Computed values

cubic diamond (C) by DFT-PBEsol => B0 449 GPa [lab value: bulk modulus 443 GPa (diamond)]
Ni3CoGeSi3 in Pm, #6 by PET-OMat-S (machine-learned potential) => atomic volume 12 Å³ per atom
MoSeTe in P-6m2, #187 by DFT-r2SCAN => average electron effective mass 0.65 m₀
BiGa in F-43m, #216, on the lattice of GaSb by SevenNet-0 (machine-learned potential) (remark: without LO-TO splitting) => top zone-centre optical mode 177 cm-1
L12 Pd3Ti by WC => mean Fermi speed 2.524 10⁵ m/s
WMoTe4 in Pm by PBE+D3(BJ) => a 6.298 Å, b lattice parameter 3.482 Å, lattice constant c 13.40 Å, D_calc 8.933 g/cc, mean distance to the closest neighbouring atom 2.737 Å, conventional-cell β 90.34 deg
LuLaO3 in P3m1, #156, +1.6% biaxial strain in the (0001) plane by DFT-PBEsol (remark: doubtful) => strain energy per atom 5.792 meV/atom
FeCo in P3m1, #156 by DFT-PBEsol => DOS within ~0.2 eV of EF 1.362 states/eV per atom, DOS spin polarization near EF -4.21 %, largest on-site spin moment 2.221 Bohr magnetons [lab value: FeCo (Pm-3m): ordered moment 2.9 μB (for Fe, ordered alloy, neutron diffraction and magnetometer)]
ordered Ga0.5Al0.5Sb in P3m1, #156 by PW91 => c44 21.93 GPa, Poisson's ratio from the Hill-averaged bulk and shear moduli 0.250, Vickers hardness HV from an empirical formula 4.232 GPa, vL (polycrystal) 4.250 km s⁻¹, shear sound speed (polycrystalline) 2.454 km s⁻¹, Debye temperature derived from elastic moduli 260.0 K [lab value: Ga0.5Al0.5Sb (alloy, F-43m): Knoop hardness 335 kgf/mm² (polycrystal)]
ε-GaTe in P-6m2 by PBE+D3(BJ) (remark: doubtful: the gap is so narrow that the bands may be inverted) => directionally averaged hole effective mass (harmonic mean) 0.123 m₀ [lab value: GaTe (C2/m): hole mass 0.6 m_e (single crystal, density-of-states mass from a fit to Hall data)]
Ta6O in C2/m, -2% biaxial strain in the (001) plane by MACE-MPA-0 (machine-learned potential) => atomic volume 16 Å³ per atom
zinc-blende ZnS in F-43m, #216, +1.5% uniaxial strain along [111] by MS2 => computed energy gap 2.4 eV [lab value: unstrained ZnS (zinc blende, F-43m): band gap 3.7 eV]
SnSi4CGe4 in R3m, #160 by PET-OMAD-S (machine-learned potential) => frequency of the lowest Γ-point optical mode (negative values denote imaginary frequencies) 38.10 cm-1
Zn4S2SeTe in P3m1 by SCAN => average electron effective mass 0.16 m₀
ordered Hf0.25Zr0.75O2 in C222, #21 by SevenNet-l3i5 (machine-learned potential) => atomic volume 15 Å³ per atom
ordered Al0.75In0.25As in P-43m, #215, +1% uniaxial strain along [110], other dimensions held by DFT-r2SCAN => computed lowest direct band-gap energy E_dir 1.791 eV
Co3Ti3GeSi2 in P-6, #174 by AM05 => E_form -0.8 eV atom⁻¹
Al4SbP3 in P-43m by PET-OMAD-S (machine-learned potential) => Vickers hardness HV from an empirical formula 5.544 GPa, vL (polycrystal) 6.368 km s⁻¹, shear sound speed (polycrystalline) 3.503 km s⁻¹, Debye temperature derived from elastic moduli 412.5 K
AlGaP2S8 in C2 by PBEsol0 => computed lowest direct band-gap energy E_dir 4.075 eV
GeSc2Se2Te2 in R-3m, #166, at 1 GPa by DFT (LDA) => DOS within ~0.2 eV of EF 0.834 states/eV per atom
CuAl in R-3m, #166 by WC => computed energy gap 0.0 eV [lab value: CuAl (body-centered orthorhombic): band gap 0 eV (metallic, no gap)]
tetragonal perovskite TiPbO3, at 10 GPa by MACE-MPA-0 (machine-learned potential) => atomic volume 12 Å³ per atom [lab value: TiPbO3 (P4mm) at ambient pressure: volume 12.67 Å³/atom (158 K, diffraction)]
Ni6BSi2 in P-62m, +0.8% uniaxial strain along [0001] by PET-MAD-S 1.6 (machine-learned potential) => atomic volume 10 Å³ per atom [lab value: unstrained Ni6BSi2 (P-62m): volume 10.38 Å³/atom (diffraction)]
NiTi in P4/mmm, #123 by MEAM (force field) => atomic volume 13 Å³ per atom [lab value: NiTi (P21/m): volume 13.70 Å³/atom (diffraction)]
Al2CoIr in P4/mmm, #123, +3.6% uniaxial strain along [001] by DFT-r2SCAN => computed energy gap 0.0 eV
Al3Ga3NAs5 in Pm, #6 by PET-MAD-S 1.6 (machine-learned potential) => frequency of the lowest Γ-point optical mode (negative values denote imaginary frequencies) 62.13 cm-1
hcp Co, +1.6% biaxial strain in the (0001) plane by AM05 => magnetic moment per atom 1.5 μB per atom [lab value: unstrained Co (P63/mmc): saturation moment per atom 1.7 μB (0 K)]
Hf3Se5Te, sheet, +1.6% uniaxial strain along a shortest lattice vector by DFT (LDA) => E_vac − E_VBM 5.5 eV
YScN2 in P3m1, #156 by DFT-PBE (remark: doubtful: the gap is so narrow that the bands may be crossed or inverted) => computed energy gap 0.0 eV
Mo3Nb2HfN6 in P3m1, #156, -1.5% uniaxial strain along [1-100] by DFT-PBEsol => DOS within ~0.4 eV of EF 0.369 states/eV per atom, strain energy per atom 3.079 meV/atom, uniaxial tensile stress (negative in compression) -6.553 GPa
hcp Sc in P63/mmc, at 1.5 GPa by DFT-PBE => atomic volume 24 Å³ per atom [lab value: Sc (P63/mmc) at ambient pressure: volume 24.81 Å³/atom (diffraction)]
BaS2 in C2/c, #15 by DFT-PBEsol => B0 40 GPa